First-principles data

DFT-r2SCAN run on MgAgAlSb2 (P3m1) finished: theoretical band gap = 0.00 eV
r2SCAN+rVV10 run on LaTh (Fd-3m) finished: theoretical band gap = 0.00 eV
DFT-r2SCAN run on KPt2In6Ga3 (P6/mmm) finished: theoretical band gap = 0.00 eV
DFT-PBEsol run on AgTeS (P2_13) finished: theoretical band gap = 0.00 eV
r2SCAN+rVV10 run on Sr2Pr5Pt7 (Cmcm) (remark: 4f levels left out) finished: theoretical band gap = 0.00 eV
DFT-HSE06 run on Ba2HoBiO6 (R-3) (remark: 4f levels left out) finished: theoretical band gap = 3.81 eV
DD-r2SCANH with spin-orbit coupling run on CsBrCl2 (Pnma) finished: theoretical band gap = 5.35 eV
DFT-r2SCAN run on BaLaAgCl6 (P-6) finished: theoretical band gap = 3.96 eV
DFT-PBEsol run on YPd3H (P6_3/mmc) finished: theoretical band gap = 0.00 eV
DFT-HSE06 run on SbI3 (antimony triiodide) (C2/m) finished: theoretical band gap = 2.25 eV; vs experiment: SbI3 (R-3): band gap = 2.2 eV
r2SCAN+rVV10 run on MgZnGeTe3 (P3m1) finished: theoretical band gap = 1.45 eV
DFT-r2SCAN run on L21 Cu2TiAl finished: theoretical band gap = 0.00 eV
DFT-HSE06 run on NbHSeS (P6_3mc) finished: theoretical band gap = 2.07 eV
DFT-HSE06 run on LiZr2Te2S (R-3m) finished: theoretical band gap = 0.00 eV
DFT-HSE06 run on Rb3TaO4 (Cmc21) finished: theoretical band gap = 4.96 eV
DFT-HSE06 run on Si2O(PO4)2 (C2/m) finished: theoretical band gap = 7.48 eV
r2SCAN+rVV10 run on CaMgTe2 (Pmc2_1) finished: theoretical band gap = 1.89 eV
DFT-HSE06 run on Rb2CuTaS4 (Fddd) finished: theoretical band gap = 3.42 eV
DFT-HSE06 run on CsBeI3 (Immm) finished: theoretical band gap = 4.96 eV
r2SCAN+rVV10 run on hexagonal cadmium hydroxide finished: theoretical band gap = 2.24 eV; vs experiment: Cd(OH)2 (P-3m1): band gap = 4.45 eV (nanostructure, 40 nm, optical absorption)
DFT-HSE06 run on NaSrAs (P-62m) finished: theoretical band gap = 1.60 eV
vdW-DF3-opt2 run on PbGe4S5 (P3m1) finished: theoretical band gap = 0.27 eV
r2SCAN+rVV10 run on Cs2ZnOs(CN)6 (Fm-3m) finished: theoretical band gap = 4.66 eV
DFT-PBEsol run on BaRuB (P4/nmm) finished: theoretical band gap = 0.00 eV